[GGA-PBEsol] Mg2ZnSnO4 in C2/m, monoclinic (remark: doubtful: it relaxed to a cell whose proportions differ from the given one's by over 8%): incompressibility = 133 GPa
[r2SCAN+D3(BJ)] C36H22Br3N10 in P-1, at 0.5 GPa: volume = 11.3 Å³ per atom [expt.: C36H22Br3N10 (P-1) at ambient pressure: volume = 12.88 Å³/atom (293 K, diffraction)]
[HSE] RbTlCu4Cl4I2 in Pm, monoclinic: mean bond length between the Tl site and its 6 nearest neighbours = 3.349 Å
[r2SCAN+rVV10] rhombohedral graphite (carbon), +1% uniaxial strain along [0001]: reflectance (589 nm) = 27.12 %, index of refraction at 589 nm = 2.518, extinction coefficient k at 589 nm = 1.202, index of refraction at 193 nm = 0.840, extinction coefficient k at 193 nm = 0.622 [expt.: unstrained C (diamond, Fd-3m): refractive index = 2.42 (average index)]
[OFR2] TiOF (titanium(III) oxyfluoride) in P41212, tetragonal, on the lattice of VOF: net spin moment = 0.33 Bohr magnetons per atom
[EAM (force field)] CoNiPt2 in P-6m2, hexagonal: elastic constant C44 = 54.10 GPa, VRH Poisson's ratio = 0.387, longitudinal sound speed in the polycrystalline material = 4.276 km s⁻¹, transverse sound velocity vt of the polycrystalline aggregate = 1.836 km s⁻¹, Debye temperature from elastic wave velocities = 265.5 K
[r²SCAN] Ti4Al2CN in P-31m, trigonal, at 10 GPa: volume = 12.7 Å³ per atom
[GGA-PBEsol] MgMo5S8 in F-43m, cubic (remark: doubtful: the gap is so narrow that the bands may be crossed or inverted): theoretical minimum vertical band gap = 0.091 eV
[vdW-DF-cx] NbMo2Se2Te4 in P3m1, trigonal: density of states N(E) averaged over approximately EF ± 0.2 eV = 0.520 states/eV per atom
[optB88-vdW] AgPbBi2Te4 in P2/m, at 2 GPa: theoretical Eg = 0.00 eV
[vdW-DF-cx] AgIn5 in Cmmm, orthorhombic, +1.6% biaxial strain in the (100) plane, other dimensions held: density of states N(E) averaged over approximately EF ± 0.2 eV = 0.449 states/eV per atom
[vdW-DF] Nb2IrCo in R-3m, rhombohedral: density of states N(E) averaged over approximately EF ± 0.4 eV = 1.492 states/eV per atom, largest on-site spin moment = 1.156 Bohr magnetons